Computed values

Task: estimate the r²SCAN result for orthorhombic MgSiN2.
Answer: minimum optical phonon frequency ω_min at the Γ point (imaginary modes negative) 223.0 cm-1

Q: What does PBEsol give for rhombohedral Al2Cu4AgNi (R3m) (+1.6% uniaxial deformation along [11-20])?
A: The a is 4.113 Å, the lattice parameter c is 20.33 Å, the mass density is 7.837 g/cm^3, the average distance from each atom to its closest neighbor is 2.479 Å, the shortest Ni–neighbor distance in the first coordination shell is 2.459 Å and the maximum first-shell bond length around nickel is 2.971 Å.

Q: What does PBE0@PBE give for hexagonal Rb3Sb (P63/mmc) (-3% uniaxial strain along [1-100])?
A: The calculated lowest direct bandgap is 1.446 eV.
In the lab, Rb3Sb (cubic, Li3Bi type, Fm-3m) shows a band gap of 1.0 eV (p-type).

Task: estimate the LDA result for beta-Ga2Se3.
Answer: harmonic mean of the directional hole effective masses 0.275 m0

Task: estimate the WC result for rhombohedral GeTe ((11-20)-plane biaxial strain: +1.6%) (remark: doubtful: the gap is so narrow that the bands may be inverted).
Answer: harmonic mean of the directional hole effective masses 0.139 m0
Experimentally, GeTe (R3m) has a hole mass of 0.3 m_e (2e+20 carriers per cm³, density-of-states).

Task: estimate the LDA result for zincblende BiGa (F-43m).
Answer: density of electronic states g(E) within roughly 0.2 eV on either side of the Fermi level 0.092 states/eV per atom

Task: estimate the LDA result for fluorite-type NiSi2 ((110)-plane biaxial strain: -0.8%) (remark: doubtful).
Answer: lattice strain Δd/d0 of the (110) planes 0.824 %

Task: estimate the HSE06@PBE result for monoclinic GeSi2O6 (C2).
Answer: calculated lowest direct bandgap 6.478 eV

Task: estimate the PBE result for SiGeO4 (Cmmm).
Answer: static k value 13.4

Q: What does r²SCAN give for rhombohedral ZnAg (R-3m)?
A: The density of electronic states g(E) within roughly 0.2 eV on either side of the Fermi level is 0.269 states/eV per atom, the avg. Fermi velocity vF is 12.56 10⁵ m/s, the G_VRH is 27.00 GPa, the VRH Young's modulus is 74.54 GPa, the total energy with respect to the CsCl structure type is 17.36 meV atom⁻¹ and the νH is 0.380.

Q: What does HSE06@PBE give for a sheet of PbO (on the lattice of SnO)?
A: The valence band maximum below the vacuum level is 5.92 eV.

Q: What does PBE give for layered perovskite Ti3La2K2O10 ((110)-plane biaxial strain: -0.8%)?
A: The elastic strain energy is 1.344 meV atom⁻¹ and the direction-averaged in-plane stress σip (positive for tension) is -1.756 GPa.

Q: What does PET-OMAD-S (machine-learned potential) give for tetragonal Al6Cu2Ru (I4/mmm)?
A: The minimum optical phonon frequency ω_min at the Γ point (imaginary modes negative) is 100.4 cm-1.

Task: estimate the Stillinger-Weber (force field) result for 10H-ZnS (biaxially strained by +3% in the (10-10) plane, cell otherwise fixed).
Answer: elastic strain energy 16.86 meV atom⁻¹ and direction-averaged in-plane stress σip (positive for tension) 4.443 GPa

Q: What does WC give for orthorhombic SiO2 (C222_1) (+3% uniaxial deformation along [001]) (remark: doubtful: this method may have relaxed the cell to another structure than the given one)?
A: The elastic strain energy is 1.721 meV atom⁻¹ and the uniaxial normal stress (compression negative) is 2.098 GPa.

Task: estimate the PBE result for rhombohedral HgCdSTe (R3m).
Answer: average volume per atom 31.8 Å^3/atom

Task: estimate the PBE result for triclinic In4Fe2SmEr2 (P-1).
Answer: average volume per atom 22.3 Å^3/atom

Task: estimate the GFN1-xTB (tight binding) result for In2PAs (P-4m2) (+1.5% uniaxial strain along [001]).
Answer: elastic strain energy 0.763 meV atom⁻¹ and uniaxial normal stress (compression negative) 0.571 GPa

Q: What does AM05 give for monoclinic GeSi2 (Cm) (at 2 gigapascals)?
A: The harmonic mean of the directional hole effective masses is 0.192 m0.

Task: estimate the PBE+D3(BJ) result for Sb2Se3 (Pnma) (-1.5% biaxial strain in the (100) plane).
Answer: a 11.86 Å, b 3.929 Å, lattice parameter c 11.14 Å, mass density 6.145 g/cm^3, average distance from each atom to its closest neighbor 2.695 Å and shortest Se–neighbor distance in the first coordination shell 2.651 Å
In experiments on Sb2Se3 (Pnma), a = 11.77, b = 3.962, c = 11.62 Å (diffraction, on the paper's own axes). In experiments on unstrained Sb2Se3 (orthorhombic, Pnma), the density is 5.81 g/cm³.

Task: estimate the WC result for monoclinic In2Cu3ScO6 (C2/m) ((001)-plane biaxial strain: +0.8%).
Answer: electron band mass 0.59 m0

Task: estimate the PBE result for orthorhombic Zn2Mg3S5 (Immm) (-2% uniaxial deformation along [010]).
Answer: average volume per atom 17.4 Å^3/atom

Task: estimate the WC result for TiZr2S6 (Immm).
Answer: density of electronic states g(E) within roughly 0.2 eV on either side of the Fermi level 0.448 states/eV per atom, spin polarization near the Fermi level 54.99 % and largest single-site spin moment (m_max) 0.278 μB

Q: What does r²SCAN+D3(BJ) give for NbPtS4 (P2/m)?
A: The average volume per atom is 19.7 Å^3/atom.

Q: What does PBE give for Sc4Ni7Ga6 (Im-3m)?
A: The a is 7.936 Å.

Task: estimate the PBEsol result for a sheet of WS2 (+4.8% biaxial strain in its plane).
Answer: average distance from each atom to its closest neighbor 2.433 Å, z_max − z_min of the atomic positions 3.034 Å, shortest W–neighbor distance in the first coordination shell 2.433 Å and maximum first-shell bond length around tungsten 2.433 Å

Q: What does PBE+D3 give for tetragonal Rb5PH2 (P4/mmm)?
A: The calculated lowest direct bandgap is 0.388 eV.

Task: estimate the r²SCAN result for tetragonal TaTiC2 (P4/mmm).
Answer: mass density 9.814 g/cm^3, average distance from each atom to its closest neighbor 2.200 Å, a 3.118 Å, lattice parameter c 4.400 Å and mean Ti-site bond distance (CN = 6) 2.203 Å

Task: estimate the PBE result for tetragonal GaInAg2S4 (I-4) (at 4 gigapascals).
Answer: a 5.742 Å, lattice parameter c 10.81 Å, mass density 4.923 g/cm^3, average distance from each atom to its closest neighbor 2.362 Å, shortest In–neighbor distance in the first coordination shell 2.468 Å and maximum first-shell bond length around indium 2.468 Å

Q: What does PET-OMat-S (machine-learned potential) give for rhombohedral Pb2Si3C3Sn2 (R3m)?
A: The formation enthalpy is 0.37 eV per atom.

Task: estimate the HSE06@PBE result for rhombohedral Sn4S5Se3 (R3m) ((0001)-plane biaxial strain: -0.8%).
Answer: calculated band gap Eg 1.08 eV
Experiment gives unstrained SnS1.25Se0.75 (alloy, P-3m1) an optical gap of 1.71 eV (300 K, piezoreflectance).

Q: What does LDA give for a sheet of GaInS2 (remark: without LO-TO splitting)?
A: The highest optical phonon frequency at Γ is 335 cm-1.